[r2SCAN] potassium scandium lead oxide KScPb2O6 (Amm2), P = 8 GPa: longest Pb–neighbour distance in the first coordination sphere = 2.179 angstrom, volume change = -6.840 %
[PBE] purple gold (AuAl2), -0.8% [001] uniaxial strain: ρ_calc = 7.511 g/cc, ⟨d_NN⟩ = 2.622 angstrom, shortest center-to-vertex distance in the Al coordination polyhedron = 2.622 angstrom, longest Al–neighbour distance in the first coordination sphere = 2.622 angstrom, average transverse strain = 0.322 %; vs measured: unstrained AuAl2 (C1, Fm-3m): density = 7.5 g/cm³
[MACE-MPA-0 (machine-learned potential)] Ga5Al5C6P2 (P3m1): elastic stiffness coefficient c44 = 46.47 GPa
[revPBE] intermetallic Ag2PdSn (Pm), -3% [001] uniaxial strain: density of states within about 0.2 eV of the Fermi energy = 0.343 states/eV per atom
[revTPSS] Hf2CoNiSi2 (R3m): net magnetization = 0.1 μ_B/atom
[LDA+U] copper oxide Cu2O (Pn-3m), under uniaxial strain of +1.5% in the [001] direction, other dimensions fixed (remark: without LO-TO splitting): highest optical phonon frequency at Γ = 672 1/cm; vs measured: unstrained Cu2O (cuprite, Pn-3m): highest zone-centre phonon = 605 cm⁻¹ (single crystal, infrared reflectance with Kramers-Kronig transformation)
[PBEsol] HfN (P63/mmc), +3.6% uniaxial strain along [0001]: volume = 12 A^3/atom; vs measured: unstrained HfN (Fm-3m): volume = 11.53 Å³/atom (diffraction)
[GLLB-SC] RuSbS (P21/c), -0.75% [010] uniaxial strain (remark: doubtful): hole conductivity effective mass (directional harmonic mean) = 0.645 m₀
[r2SCAN] lithium platinum vanadium oxide LiPtVO4 (Imma): largest single-site spin moment (m_max) = 1.820 μ_B
[PET-OMAD-S (machine-learned potential)] K3Sb (P63/mmc), at 2 GPa: volume = 37 A^3/atom; vs measured: K3Sb (P63/mmc) at ambient pressure: volume = 42.02 Å³/atom (diffraction)
[BLYP+D3] 2H β-GaSe, P = 1.5 GPa (remark: doubtful: the gap is so narrow that the bands may be inverted): hole conductivity effective mass (directional harmonic mean) = 0.084 m₀; vs measured: GaSe (hexagonal, P63/mmc) at ambient pressure: hole mass = 0.2 m_e (along c)
[PBE] Ge3Si3N8 (Imm2) (remark: without LO-TO splitting): highest optical phonon frequency at Γ = 881 1/cm